Computed values

ordered GaTe0.5S0.5, two-dimensional crystal / HSE06 / calculated band gap: 1.65 eV
PtTiSi2 in P21/m, monoclinic / PBEsol / minimum distance between any two atoms: 2.418 Å
AgMg2 in I4/mmm, tetragonal / WC / electronic DOS in a window of about ±0.2 eV centered on the Fermi energy: 0.264 states/eV per atom / mean Fermi velocity ⟨v_F⟩: 11.74 10⁵ m/s
PbTlPS4 in Pnma, orthorhombic, phosphorus-site tin (Sn_P), 1 in 4 / PBEsol / lattice constant a: 12.71 Å / cell parameter along the b axis: 6.315 Å / c lattice constant: 8.672 Å / average of the 4 shortest interatomic distances from the doping site: 2.395 Å / relative variation of the volume per atom: 1.441 %
C40 Sn2Hf, (0001) facet, 12.6 Å film / PBE / work function Φ: 4.11 eV
W2Zr in Fd-3m, cubic, tungsten-site vanadium, 1 in 16 / r2SCAN / substitutional energy: 0.11 eV
PtIrO4 in P-3m1, trigonal, oxygen-site chlorine (Cl_O) (next to 3 Pt), under -1.6% of biaxial strain in the (0001) plane, 25% Cl / PBE+D3(BJ) / lattice constant a: 3.094 Å / c lattice constant: 9.525 Å / relative variation of the volume per atom: 11.82 %
AlCuTa2 in Pmmm, orthorhombic, (110) facet, 4.6 Å film / PBEsol / work function Φ: 4.78 eV
Ga2CS in R3m, (11-20) surface, 5.3 Å film / PBE / surface formation energy: 1.07 J m⁻²
HfSiC2 in R3m, rhombohedral / SevenNet-l3i5 (machine-learned potential) (remark: without LO-TO splitting) / top zone-centre optical mode: 800 cm-1
LaRhGe3 in I4mm, (100) surface, 4.5 Å film / PBE (remark: doubtful) / electronic DOS in a window of about ±0.2 eV centered on the Fermi energy: 0.714 states/eV per atom
HfZrTi2O8 in I-4 / SevenNet-0 (machine-learned potential) / volume: 10.9 Å³/atom
NbTaTe4Se4 in P2, monoclinic / PBE (remark: doubtful: it includes the strain energy of another functional's geometry) / enthalpy of mixing ΔH_mix from the P422 end members TaNbTe8 and TaNbSe8: -3.555 meV/atom
Sb2SSeI2 in Pmn21, orthorhombic, neutral iodine vacancy (V_I) (site 1 of 2), 24-atom cell, from the pure elements / PBE+D3 (remark: doubtful: it includes the strain energy of another functional's geometry) / E_form: 2.03 eV
C11b Pd2Hf / revPBE / electronic DOS in a window of about ±0.4 eV centered on the Fermi energy: 0.525 states/eV per atom
ordered Zr0.5Ti0.5O2 in P21, monoclinic / HSE03 / calculated band gap: 3.86 eV [experiment: Zr0.5Ti0.5O2 (alloy, Pbcn): band gap 3.65 eV (diffuse reflectance at room temperature)]
B2CSe, two-dimensional crystal / PBEsol (remark: doubtful) / conduction band minimum below the vacuum level: 3.86 eV
Ti2ZrHfS8 in P2/m, monoclinic, titanium-site antimony (Sb_Ti) (site 1 of 2), 1 in 4 / PBE+D3(BJ) / lattice constant a: 6.163 Å / cell parameter along the b axis: 3.558 Å / c lattice constant: 11.28 Å / average of the 6 shortest interatomic distances from the doping site: 2.562 Å / relative variation of the volume per atom: 3.521 %
NbTa3Li2Na2O12 in R3, rhombohedral / LDA / volume: 10.9 Å³/atom
InN, neutral interstitial hydrogen (H_i), 36-atom cell, N-rich / PET-OMat-S (machine-learned potential) / E_form: 0.52 eV
Al2Ni in Immm, orthorhombic / LDA / electronic DOS in a window of about ±0.2 eV centered on the Fermi energy: 0.262 states/eV per atom / mean Fermi velocity ⟨v_F⟩: 7.710 10⁵ m/s
WSTe in R3m, rhombohedral, two-dimensional crystal, 2 layers / LDA (remark: doubtful) / conduction band minimum below the vacuum level: 3.19 eV
diaspore (HAlO2) in Pnma / HSE06 / calculated lowest direct band-gap energy E_dir: 7.380 eV
Cd2SiGeAs4 in I-4, tetragonal / LDA (remark: doubtful: the gap is so narrow that the bands may be inverted) / reciprocal of the direction-averaged inverse hole effective mass: 0.048 m₀
LiCl, (110)-cut slab, about 7 Å thick, with Ag for the outermost Li / PBE / VBM depth below vacuum: 6.01 eV
Cd2EuAs2 in P-3m1, trigonal, (0001) facet, 14.5 Å film / PBE (remark: doubtful) / electronic DOS in a window of about ±0.2 eV centered on the Fermi energy: 0.355 states/eV per atom / spin polarization near E_F: 89.21 %
AlInScN3 in Imm2, orthorhombic / PBEsol / volume: 10.8 Å³/atom
Sc2GaAlS6 in R3 / MACE-MPA-0 (machine-learned potential) / formation energy per atom: -1.28 eV atom⁻¹
ZrAs2 in Pnma, orthorhombic, (001) facet, 9.0 Å film / PBEsol / avg. NN distance r_NN: 2.629 Å / vertical distance between the film's topmost and bottommost nuclei: 7.654 Å / minimum distance between any two atoms: 2.577 Å
AlZn2Mn3 in P4/mmm, tetragonal / PBE / lattice constant a: 2.748 Å / c lattice constant: 10.67 Å / mass density: 6.649 g/cc / avg. NN distance r_NN: 2.630 Å / minimum distance between any two atoms: 2.619 Å
Pd / PBEsol / volume: 14.6 Å³/atom [experiment: volume 14.71 Å³/atom (diffraction)]
LaFe4P12 in Im-3, neutral P vacancy, 34-atom cell / PBE / avg. 1NN radial relaxation around the defect (+ outward, − inward): 0.142 Å / maximum displacement of a host atom from its unrelaxed position: 0.256 Å